First-principles data

cubic Laves phase PuPt2 by DFT-PBEsol -> volume 18 Å^3/atom [experimental value: volume = 18.53 Å³/atom (diffraction)]
alpha-Ta2C, biaxial ε∥ = -4.5%, (10-10) plane by MACE-MPA-0 (machine-learned potential) -> volume 13 Å^3/atom [experimental value: unstrained Ta2C (P-3m1): volume = 13.77 Å³/atom (293 K, diffraction)]
Nb2CoIrPt8 (space group P-4m2) by SevenNet-l3i5 (machine-learned potential) -> volume 17 Å^3/atom
AuSi4Sb2 (space group C2/m), biaxial ε∥ = -2%, (001) plane by DFT-HSE06 -> volume 21 Å^3/atom
Pb2SnHg2S5 (space group R3m) by SevenNet-l3i5 (machine-learned potential) -> volume 24 Å^3/atom
Sb2Se2Te (space group R-3m), +2% [11-20] uniaxial strain by MACE-MPA-0+D3(BJ) (machine-learned potential) -> volume 28 Å^3/atom [experimental value: unstrained Sb2Se2Te (R3m): volume = 28.79 Å³/atom (diffraction)]
Sc3In3WO12 (space group R3) by DFT-r2SCAN -> volume 12 Å^3/atom
Zr5CdPb3 (space group P63/mcm), +0.5% biaxial strain in the (0001) plane by DFT-PBEsol -> volume 22 Å^3/atom
BaPtP6 (space group C2/m) by DFT-r2SCAN (remark: doubtful) -> volume 23 Å^3/atom
COS (space group R3m), at p = 3 GPa by HSE06+D3 -> volume 17 Å^3/atom
Sc5CuSe6S2 (space group R3m), biaxial ε∥ = +0.5%, (0001) plane by DFT-PBEsol -> volume 23 Å^3/atom
AgSn (space group Cmmm) by PET-OMAD-S (machine-learned potential) -> volume 23 Å^3/atom